Simulation summary

Calculations on Bi2Sn3Te6 in R-3m with HSE yield a formation energy from the elements of -0.27 eV atom⁻¹.

Calculations on Ag2HgSiSe4 in I-4 with HSE yield a theoretical electronic band gap of 1.33 eV.

Calculations on SbTeSe4 in P2/m with optB86b-vdW yield a volumetric mass density of 5.83 g/cc, an energy above the convex hull of competing phases of 35 meV/atom and a D(E_F) of 0.36 per eV per atom.

Calculations on a (1 1 1)-oriented Hf3Sn2 surface in P4/mbm with r²SCAN yield a vacuum work function of 4.23 eV.

With r2SCAN+rVV10, we obtain for MgIn2S4 in P4122 a volumetric mass density of 4.12 g/cc, an energy above the convex hull of competing phases of -6 meV/atom and a cohesive energy of the solid of 3.83 eV atom⁻¹. In the lab, MgIn2S4 (spinel, Fd-3m) shows a density of 4.132 g/cm³ (X-ray density).

Calculations on Zn2AlO2N in Cmc2_1 with the Wannier-Mott model (on r2SCAN's masses and permittivity) (remark: by the Wannier-Mott model) yield a theoretical exciton binding energy included in the optical gap of 0.18 eV.

Calculations on CuNbO3 in R3c with r2SCAN+U yield an elastic shear modulus of 42 GPa and an elastic modulus of 115 GPa.

With r2SCAN+rVV10, we obtain for La3Pt2Cu in Cmcm a γ (most stable face and termination) of 0.90 J/m2 and a Φ (lowest-energy face, lowest-energy termination) of 2.67 eV.

Calculations on Ca2Co12Si7 in P-6 with r²SCAN yield a V/N of 12.4 Å^3/atom.

With r²SCAN, we obtain for ThZn11 in I4_1/amd (remark: another defect is cheaper) a ΔE for the lowest-energy site swap of two unlike atoms of 3.66 eV.

With HSE, we obtain for Cs16ClF15 in Fm-3m a theoretical electronic band gap of 7.65 eV.

Calculations on orthorhombic CsCaI3 in Pnma with a hybrid's calculation of manganese's light (HSE06 ΔSCF on r2SCAN+U's structure, scaled to measurement) yield a Mn²⁺ emission energy of 1.999 eV.